Q: What does WC give for MnPd2PtO6 (Cmmm) (-0.75% (001) biaxial strain)?
A: The electronic density of states near the Fermi level (within about 0.2 eV) is 0.403 states/eV per atom, the spin polarization near the Fermi level is -21.02 % and the largest atomic spin magnetic moment is 4.120 Bohr magnetons.

Task: estimate the PET-OMAD-S (machine-learned potential) result for CaLaS2 (P4/mmm) (remark: without LO-TO splitting).
Answer: highest Γ-point phonon frequency 258 1/cm

Q: What does DFT-PBEsol give for MgZn7O8 (P3m1) (+1.5% biaxial strain in the (0001) plane)?
A: The volume per atom is 12.0 A^3/atom.

Task: estimate the r2SCAN+rVV10 result for PtTeI2 (P21/m).
Answer: formation enthalpy -0.46 eV per atom

Task: estimate the HSE06+D3(BJ) result for PtSeTe (P-3m1) (uniaxial [1-100] strain of -0.75%).
Answer: calculated band-gap energy 0.00 eV

Task: estimate the PBEsol+DMFT result for V4Au2CN (P-3m1).
Answer: maximum long-time d-shell magnetic moment in the paramagnetic phase 0.215 Bohr magnetons, maximum short-time (τ = 0) d-shell moment 1.854 Bohr magnetons and quasiparticle mass renormalisation 1.281

Task: estimate the DFT-PBEsol result for CoCuAg8 (Cmmm) (on the lattice of CoCuPt8).
Answer: magnetic moment 0.12 Bohr magnetons per atom

Task: estimate the DFT-r2SCAN result for stannite Cu2CdSnTe4.
Answer: volume per atom 30.2 A^3/atom

Task: estimate the rVV10 result for 3R-TaSe2 (R3m) (pressure: 2 GPa) (remark: without LO-TO splitting).
Answer: highest Γ-point phonon frequency 241 1/cm

Task: estimate the evGW0@r2SCAN result for CdAlSbSe (R3m) (-1% biaxial strain in the (0001) plane).
Answer: calculated Eg^dir 1.521 eV

Task: estimate the PET-MAD-S 1.6 (machine-learned potential) result for ordered FrCs0.5Rb0.5PtH2 (Amm2).
Answer: volume per atom 27.4 A^3/atom

Task: estimate the LAK result for ScFeO3 (Amm2) (remark: not the ground state).
Answer: calculated band-gap energy 0.91 eV

Task: estimate the DSH result for scheelite ZrGeO4 (-0.75% (001) biaxial strain).
Answer: calculated Eg^dir 7.348 eV

Task: estimate the DFT-HSE06 result for MgV2O6 (Amm2).
Answer: volume per atom 14.8 A^3/atom
When MgV2O6 (C2/m) is measured, the volume is 11.28 Å³/atom (diffraction).

Q: What does DFT-r2SCAN give for LaPtNiAl (R3m)?
A: The intrinsic resistivity at 300 K is 21.2 micro-ohm cm.

Q: What does GW (G0W0 from HSE06) give for ordered Sc0.5Al0.5N (P-4m2) (-2% (001) biaxial strain) (remark: doubtful: the pseudopotential, basis or grid may have caused an error)?
A: The calculated band-gap energy is 3.84 eV.